HSE06 predicts that cubic zirconia in Fm-3m, no. 225 has a zone-centre transverse optical phonon frequency of 254 cm⁻¹. Experimentally, it has a zone-centre TO phonon of 354 cm⁻¹ (fluorite). r2SCANh predicts that zinc aluminate spinel (remark: without LO-TO splitting) has a highest optical phonon frequency at Γ of 793 cm⁻¹. As measured, it has a highest zone-centre phonon of 758 cm⁻¹ (single crystal, Raman). PBEsol predicts that Cd2SiO4 (cadmium orthosilicate) in Fddd, no. 70 has a calculated band gap of 1.58 eV. vdW-DF-cx gives BN (boron nitride) in F-43m, no. 216 (remark: without LO-TO splitting) a highest optical phonon frequency at Γ of 1034 cm⁻¹. Experimentally, it has a highest zone-centre phonon of 1054 cm⁻¹.